SevenNet-0 (machine-learned potential) run on Zn2PtGa (space group #216) (remark: without LO-TO splitting) finished: highest zone-center phonon = 142 cm⁻¹
MACE-MPA-0 (machine-learned potential) run on Ga2B2PSb3 (space group #160) (remark: without LO-TO splitting) finished: highest zone-center phonon = 463 cm⁻¹
PET-MAD-S 1.6 (machine-learned potential) run on CaF2-type cobalt disilicide, (110) in-plane biaxial strain of +1.6% (remark: without LO-TO splitting) finished: highest zone-center phonon = 312 cm⁻¹
PBEsol run on ordered Sc0.75Al0.25N (space group #215), -1.5% [110] uniaxial strain (remark: without LO-TO splitting) finished: highest zone-center phonon = 635 cm⁻¹
GFN1-xTB (tight binding) run on ordered Si0.5Ge0.5 (space group #1), pressurized to 5 GPa (remark: without LO-TO splitting) finished: highest zone-center phonon = 420 cm⁻¹; vs measured: Si0.5Ge0.5 (diamond-type random alloy, Fd-3m): highest zone-centre phonon 490 cm⁻¹ (film, 300 K, Raman scattering)
PET-OMAD-S (machine-learned potential) run on ZnTiIr2 (space group Fm-3m), -2.4% biaxial strain in the (111) plane (remark: without LO-TO splitting) finished: highest zone-center phonon = 274 cm⁻¹
PET-OMat-S (machine-learned potential) run on Ag5CuSn2 (space group #6) (remark: without LO-TO splitting) finished: highest zone-center phonon = 146 cm⁻¹
PET-OMat-S+D3(BJ) (machine-learned potential) run on AsTaBr8 (space group P2/m) (remark: without LO-TO splitting) finished: highest zone-center phonon = 249 cm⁻¹